According to r²SCAN, C_Si^0 (site 7 of 7) in CSi7 in P1 (-0.75% biaxial strain in the (001) plane (ordered crystal's axes), 32-atom supercell, C-rich conditions) (remark: doubtful: it includes the strain energy of another functional's geometry) has a formation enthalpy of 1.42 eV. At the HSE level, a sheet of Mo4Se7S (remark: doubtful) shows an E_vac − E_VBM of 5.73 eV. At the GGA-PBE level, SrAl4 (100) in I4/mmm (8.9 Å thick film) shows a work function φ of 3.72 eV. Experimentally, SrAl4 (body-centred tetragonal, I4/mmm) has a work function of 3.05 eV (film, (001) face, UPS secondary electron cutoff). According to GGA-PBEsol, ZrRuN2 (11-20) in R-3m (4.9 Å thick film) has a work function φ of 4.09 eV.